DFT results

WC run on intermetallic RhNiAl2 in Cmmm, orthorhombic finished: calculated band gap Eg = 0.0 eV
mBEEF run on intermetallic IrPtAl2 in Pmmm, orthorhombic finished: near-Fermi-level density of states (DOS, window half-width ≈ 0.2 eV) = 0.242 states/eV per atom, mean Fermi velocity ⟨vF⟩ = 9.105 10⁵ m/s
DFT (r2SCAN) run on rubidium potassium sodium fluoride Rb2KNa3F6 in C2, monoclinic (remark: doubtful: the cell and its end members may not have kept one structure) finished: ΔE_mix vs. Immm RbNa2F3 and Immm RbK2F3 = 16.59 meV atom⁻¹
MACE-MPA-0 (machine-learned potential) run on tungsten ruthenium nitride WRu3N4 in Pmm2, orthorhombic finished: formation energy = 0.2 eV per atom
DFT (r2SCAN) run on anti-NiAs-type NbN finished: compression modulus = 334 GPa; vs expt.: NbN (hexagonal epsilon-NbN, P63/mmc): bulk modulus 373.3 GPa (ceramic, 300 K, ultrasonic interferometry)
r2SCAN+D3(BJ)-ATM run on CsLaS2O8 in P-3m1, trigonal finished: low-frequency dielectric constant = 6
DFT-PBEsol run on intermetallic Mg3Rh4Al in P4/mmm, tetragonal finished: second-order elastic constant C33 = 208.6 GPa, second-order elastic constant C44 = 89.37 GPa, νH = 0.272, polycrystalline longitudinal sound velocity = 5.743 km s⁻¹, shear sound speed (polycrystalline) = 3.214 km s⁻¹, elastic Debye temperature θD = 439.7 K
r2SCAN+rVV10+SOC run on Be2Ge2P3Sb in C2, monoclinic finished: reciprocal of the direction-averaged inverse hole effective mass = 0.201 m₀
rVV10 run on Ca3AsBrCl2 in P4/mmm, tetragonal (remark: without LO-TO splitting) finished: maximum zone-center phonon frequency (no LO-TO splitting) = 246 cm-1
PET-OMAD-S (machine-learned potential) run on NaCl-type InTe finished: volume = 29 A^3/atom; vs expt.: volume 29.22 Å³/atom (diffraction)
DFT (r2SCAN) run on intermetallic MgNb2Rh3 in P4/mmm, tetragonal finished: volume = 15 A^3/atom
mBEEF run on yttrium hafnium nitride YHf2N3 in P-3m1, trigonal finished: volume = 12 A^3/atom
HISS run on intermetallic CaYIr2Ga in Imm2, orthorhombic finished: minimum optical phonon frequency ω_min at the Γ point (imaginary modes negative) = 94.85 cm-1
PBEsol+D3(BJ) run on CuGa3Sb2Se2 in P-4m2, tetragonal finished: formation energy = -0.2 eV per atom
DFT-PBEsol run on hexagonal diamond Si (remark: without LO-TO splitting) finished: maximum zone-center phonon frequency (no LO-TO splitting) = 503 cm-1; vs expt.: highest zone-centre phonon 516 cm⁻¹ (4-layer polytype, powder, Raman at room temperature)
DFT (r2SCAN) run on intermetallic PtAgGa6 in P-6m2, hexagonal (remark: doubtful: it relaxed to a cell whose proportions differ from the given one's by over 8%) finished: formation energy = 0.0 eV per atom
vdW-DF2 run on calcium indium sulfide Ca2In2S5 in P-3m1, trigonal finished: compression modulus = 34 GPa
DFT-PBEsol run on lithium beryllium phosphide LiBeP in P4/nmm, tetragonal finished: conduction-band effective mass = 0.32 m₀
MACE-MPA-0 (machine-learned potential) run on Ga4Bi2AsSb in P3m1 finished: minimum optical phonon frequency ω_min at the Γ point (imaginary modes negative) = 28.61 cm-1
DFT-PBEsol run on Li2MgSnSe4 in P2/m (remark: without LO-TO splitting) finished: maximum zone-center phonon frequency (no LO-TO splitting) = 301 cm-1
HSE12 run on intermetallic Pd5In2Cu in I4/mmm, tetragonal (remark: doubtful) finished: near-Fermi-level density of states (DOS, window half-width ≈ 0.2 eV) = 0.225 states/eV per atom
r2SCAN+rVV10 run on intermetallic CoNi5 in Cmmm, orthorhombic, in the unit cell of CoCu5 finished: calculated band gap Eg = 0.0 eV
DFT (r2SCAN) run on Ga4NP2Bi in Pmm2, orthorhombic (remark: doubtful: the cell may not be fully relaxed) finished: minimum optical phonon frequency ω_min at the Γ point (imaginary modes negative) = 45.06 cm-1
optB88-vdW run on TiPt2S2Se4 in Cm, monoclinic (remark: doubtful: the gap is so narrow that the bands may be inverted) finished: reciprocal of the direction-averaged inverse hole effective mass = 0.531 m₀
PBEsol+SOC run on intermetallic Ru2Ga3 in I4/mmm, tetragonal, in the unit cell of Ru2Al3 finished: near-Fermi-level density of states (DOS, window half-width ≈ 0.2 eV) = 0.463 states/eV per atom
DFT (r2SCAN) run on laurite (RuS2), external pressure of 9 GPa finished: volume = 14 A^3/atom; vs expt.: RuS2 (Pa-3) at ambient pressure: volume 14.72 Å³/atom (diffraction)
PET-OMat-S (machine-learned potential) run on PtAu2Cu in Cmmm finished: minimum optical phonon frequency ω_min at the Γ point (imaginary modes negative) = 44.18 cm-1
DFT-PBEsol run on cadmium mercury zinc telluride Cd3HgZn2Te6 in P3m1, trigonal (remark: doubtful: the gap is so narrow that the bands may be inverted) finished: reciprocal of the direction-averaged inverse hole effective mass = 0.089 m₀
DFT (r2SCAN) run on Ti6Ga2BC in C2/m, monoclinic finished: volume = 14 A^3/atom
hybrid DFT (HSE06) run on intermetallic ZnPd2Cu in Fm-3m, cubic, (110) biaxial strain, ε = -0.8% finished: minimum optical phonon frequency ω_min at the Γ point (imaginary modes negative) = 154.1 cm-1
PET-OMAD-S+D3(BJ) (machine-learned potential) run on Ga4AlAs3Sb2 in R3m, rhombohedral, (10-10) biaxial strain, ε = +1.2% finished: volume = 25 A^3/atom
hybrid DFT (HSE06) run on BaSiF6 in Fm-3m, cubic, (001) biaxial strain, ε = +3% finished: calculated band gap Eg = 8.8 eV